r2SCAN+U predicts that Co5F14 (space group P-1) has an E_f of -2.11 eV per atom.
DFT-r2SCAN gives Lu4Ge2O (space group I4/mmm) (remark: the magnetic order is undecided) a total magnetic moment per atom of 0.20 Bohr magnetons per atom.
r2SCAN+U predicts that potassium iron oxide (KFe3O6) (space group P6322) (remark: the magnetic order is undecided) has a largest local moment of 3.97 Bohr magnetons, a magnetic polarization J of 0.00 T and an energy of the lowest non-ferromagnetic order relative to the ferromagnetic state of -28.8 meV per magnetic atom.
DFT-r2SCAN gives TlBS3 (space group P21/c) a volume of 22.1 Å3/atom. Experiment gives it a volume of 21.44 Å³/atom (diffraction).
r2SCANh predicts that lithium barium tantalum selenide (LiBaTaSe4) (space group I-4) has a calculated minimum direct energy gap of 2.41 eV and a density of 4.96 g/cm³.
DFT-r2SCAN predicts that cesium protactinium oxide (CsPaO3) (space group Pm-3m) has an E_f of -3.30 eV per atom.
r2SCAN+rVV10 gives cesium rubidium palladium iodide (CsRbPdI4) (space group I-4m2) a total magnetic moment per atom of 0.00 Bohr magnetons per atom.
r2SCAN+U predicts that MnPd2F6 (space group Cmmm) has an E_f of -1.93 eV per atom.
DFT-r2SCAN predicts that intermetallic Ir2FeAl (space group Fm-3m) has a total magnetic moment per atom of 1.14 Bohr magnetons per atom.
r2SCAN+rVV10 predicts that FeOCl·4H2O (space group P4/m) has a density of 1.95 g/cm³, a decomposition energy ΔE_d (compound minus competing phases) of 78 meV/atom and an atomisation energy per atom of 3.69 eV per atom.
r2SCAN+rVV10 predicts that Cs3Bi2Br9 (space group Cm) has a density of 4.84 g/cm³, a decomposition energy ΔE_d (compound minus competing phases) of 29 meV/atom and an atomisation energy per atom of 2.88 eV per atom. Experiment gives Cs3Bi2Br9 (P-3m1) a density of 4.65 g/cm³.
DFT-r2SCAN gives Gd3Co7B2 (space group R-3m) an E_f of -0.18 eV per atom.
DFT-r2SCAN gives intermetallic CoIrBe2 (space group Fm-3m) a density of 11.15 g/cm³, a decomposition energy ΔE_d (compound minus competing phases) of 40 meV/atom, an atomisation energy per atom of 5.28 eV per atom and an electronic density of states at the Fermi level N(E_F) of 0.26 per eV per atom.
DFT-r2SCAN predicts that CsLaNb2O7 (space group P4/mmm) has an E_f of -3.11 eV per atom.
DFT-r2SCAN predicts that lithium magnesium silver carbide (LiMg2AgC6) (space group P1) has a total magnetic moment per atom of 0.00 Bohr magnetons per atom.
r2SCAN+rVV10 predicts that Ba2InSbSe5 (space group Cmc21) has a density of 5.59 g/cm³, a decomposition energy ΔE_d (compound minus competing phases) of -11 meV/atom and an atomisation energy per atom of 4.00 eV per atom. In the lab, Ba2InSbSe5 (orthorhombic) shows a density of 5.65 g/cm³ (153 K, calculated from X-ray cell).
DFT-r2SCAN predicts that chromium selenide (CrSe2) (space group Pnnm) has a largest local moment of 2.63 Bohr magnetons, a magnetic polarization J of 0.41 T, a spin polarization ratio at the Fermi energy (absolute value) of 41 % and an energy of the lowest non-ferromagnetic order relative to the ferromagnetic state of 51 meV per magnetic atom.
DFT-HSE06 gives cesium rubidium thallium fluoride (CsRbTl2F6) (space group R3) a calculated VBM–CBM gap of 3.69 eV.
DFT-PBE gives chromium fluoride (Cr2F5) (space group Cmmm) a density of 3.11 g/cm³, a decomposition energy ΔE_d (compound minus competing phases) of 65 meV/atom and an atomisation energy per atom of 4.46 eV per atom.
DFT-PBE predicts that intermetallic K8Au7 (space group Pm-3m) has a total magnetic moment per atom of 0.00 Bohr magnetons per atom.
PBEsol+DMFT at 600 K with a fixed double counting, paramagnetic predicts that tantalum iron boride (Ta2FeB2) (space group P4/mbm) has a charge gap of the paramagnetic DMFT solution of 0.0 eV, a maximum instantaneous local moment along a single axis (DMFT) of 2.14 Bohr magnetons and a largest long-lived local moment along one axis in paramagnetic DMFT of 1.6 Bohr magnetons.
DFT-r2SCAN predicts that sodium iron chromium sulfide (Na2FeCrS4) (space group P2/c) has an E_f of -1.05 eV per atom.
r2SCAN+rVV10 predicts that rubidium lithium lutetium sulfide (RbLiLu2S4) (space group R-3m) has a density of 5.31 g/cm³, a decomposition energy ΔE_d (compound minus competing phases) of 7 meV/atom and an atomisation energy per atom of 5.10 eV per atom.
DFT-HSE06 gives K2(OH)Br (space group P21/m) a calculated VBM–CBM gap of 5.17 eV.
DFT-r2SCAN predicts that intermetallic Sc4Os3Ga5 (space group Amm2) has a total magnetic moment per atom of 0.00 Bohr magnetons per atom.
r2SCAN+rVV10 gives potassium platinum iodide (K2PtI6) (space group R-3) a total magnetic moment per atom of 0.00 Bohr magnetons per atom.
DFT-r2SCAN predicts that intermetallic LaNi (space group Fm-3m) has a density of 6.78 g/cm³, an atomisation energy per atom of 4.43 eV per atom and an electronic density of states at the Fermi level N(E_F) of 0.55 per eV per atom.
DFT-r2SCAN gives intermetallic Sc2MnPt (space group Fm-3m) a total magnetic moment per atom of 0.98 Bohr magnetons per atom.
r2SCAN+rVV10 gives rubidium gold iodide (RbAuI2) (space group I-42m) a volume of 39.8 Å3/atom.
r2SCAN+U gives YMo(BO3)2 (space group R-3) a total magnetic moment per atom of 0.00 Bohr magnetons per atom.
DFT-r2SCAN predicts that barium strontium iron oxide (Ba2Sr2Fe4O11) (space group P4/mmm) has a calculated VBM–CBM gap of 0.00 eV.
DFT-r2SCAN predicts that intermetallic TmPt2Sn (space group P63/mmc) has a volume of 19.7 Å3/atom.